Calculated properties

1. (110)-oriented orthorhombic LaNbO₄ surface (Cmc2₁), t_film = 7.6 Å: SCAN+rVV10 computed minimum direct energy gap 3.967 eV; vs experiment: bulk LaNbO4 (monoclinic fergusonite, C2/c): band gap 4.35 eV (powder, UV-vis diffuse reflectance)
2. (100)-oriented tetragonal Na₂MgSnSe₄ surface (I4̄), t_film = 6.9 Å: HISS computed minimum direct energy gap 3.145 eV
3. (100)-oriented tetragonal Rb₂SiH₅F surface (I4mm), t_film = 11.4 Å: LDA computed minimum direct energy gap 2.302 eV
4. (110)-oriented orthorhombic BaScAuS₃ surface (Cmcm), t_film = 7.6 Å: HSE06 computed minimum direct energy gap 2.779 eV
5. Ga3BNAs3 (Cm), (010) surface, 9.1 Å film: HSE06 computed minimum direct energy gap 1.346 eV
6. NaAuC2 (P4/mmm), (110) surface, 5.3 Å film: HSEsol computed minimum direct energy gap 3.061 eV
7. BeTl2SiTe4, (100) film, about 8 Å thick (on the ordered crystal's own axes): r2SCAN computed minimum direct energy gap 0.887 eV
8. orthorhombic In₄AlAsSb₄ (Imm2): HSE06 computed minimum direct energy gap 0.502 eV